DFT results

Crystal, Space group, System, measured, Theory, Remark, Result
ordered GaAs₀.₂Sb₀.₈, "R3m, rhombohedral", -, -, PBEsol+D3(BJ), doubtful: it includes the strain energy of another functional's geometry, formation enthalpy -0.08 eV per atom
sellaite (magnesium fluoride), -, -, "thermal conductivity = 14.6 W/(m K) (Kodak Irtran 1), thermal conductivity = 21 W/(m K) (single crystal, in the basal plane), thermal conductivity = 30 W/(m K) (single crystal, along c)", DFT-PBEsol, -, "lowest optical phonon frequency at Γ (imaginary shown as negative) 83.36 cm^-1; κl,avg (300 K) 20.19 W/(m·K); phonon thermal conductivity κph in the plane normal to c at room temperature 16.77 W/(m·K); κph ∥ c at room temperature 27.03 W/(m·K); average κL at room temperature (isotopically pure) 20.47 W/(m·K)"
Sc2InAlN4, P2/m, -, -, PET-OMAD-S (machine-learned potential), -, lowest optical phonon frequency at Γ (imaginary shown as negative) 152.7 cm^-1
Sc₄SiGeS₂, "I4̄m2, tetragonal", -, -, HSEsol, -, V/N 18.7 Å^3/atom
Ga₂S₂Te, "I4₁md, tetragonal", uniaxial strain ε = -3% along [100], -, DFT-PBEsol, -, lowest optical phonon frequency at Γ (imaginary shown as negative) 48.01 cm^-1; mean electronic dielectric constant ε∞ 6.955; mean long-wavelength refractive index 2.637
Ba₂SrZnS₄, "P2/m, monoclinic", -, -, DFT-r2SCAN, -, conduction-band effective mass 0.26 mₑ
MgZn₅O₆, "P3̄m1, trigonal", -, -, DFT (LDA), -, mean electronic dielectric constant ε∞ 4.864; mean long-wavelength refractive index 2.205
Sn2SiGe2, R3m, at 2 GPa, -, PET-OMat-S (machine-learned potential), -, V/N 26.9 Å^3/atom
CaSnS₂, "P4/mmm, tetragonal", -, -, DFT (LDA), "doubtful: the k-mesh, or the interpolation on it, may be too coarse", V/N 22.7 Å^3/atom
Ba3AlO4F, I4/mcm, -, -, DFT-HSE06, -, formation enthalpy -3.08 eV per atom
hexagonal gallium nitride, -, -, "highest zone-centre phonon = 692 cm⁻¹ (300 K, inelastic x-ray scattering)", DFT-r2SCAN, without LO-TO splitting, highest optical phonon frequency at Γ 697 cm^-1
NaK₂Rb₂F₅, "C2/m, monoclinic", -, -, PET-MAD-S 1.6+D3(BJ) (machine-learned potential), -, formation enthalpy -2.95 eV per atom
LaCuAl₂Ga, "Fmm2, orthorhombic", -, -, HISS, -, calculated electronic band gap 0.00 eV
HfPd6Zn, P4/mmm, +1.5% biaxial strain in the (001) plane, -, DFT-HSE06, -, calculated electronic band gap 0.00 eV
AgAl₂Se₃I, "Cm, monoclinic", -, -, DFT-r2SCAN, -, V/N 27.7 Å^3/atom
TiRh₃, "P6₃/mmc, hexagonal", -, TiRh3 (Pm-3m): volume = 13.96 Å³/atom (diffraction), MACE-MPA-0 (machine-learned potential), -, V/N 14.2 Å^3/atom
LaScGa4, P6/mmm, -, -, DFT-HSE06, -, V/N 20.3 Å^3/atom
MgScPtAu, F-43m, on the lattice of MgScPtCu, -, HISS, -, calculated electronic band gap 0.00 eV
MgRh2Si, Fm-3m, -, -, DFT-PBEsol, -, V/N 13.1 Å^3/atom
Mg₂Zn₃Se₄Te, "Imm2, orthorhombic", pressure: 4 GPa, -, DFT-PBEsol, without LO-TO splitting, highest optical phonon frequency at Γ 352 cm^-1
CsGaGeSeS₃, "P1, triclinic", -, -, DFT-PBEsol, -, static dielectric constant κ 10.7
BaMgO2, P3121, -, -, DFT-PBEsol, -, V/N 16.7 Å^3/atom
NaCaBi, "F4̄3m, cubic", -, -, DFT (LDA), -, calculated smallest valence-to-conduction band gap at the same k-point 1.225 eV
MoAl, "Fd3̄m, cubic", -, -, DFT (LDA), without LO-TO splitting, highest optical phonon frequency at Γ 363 cm^-1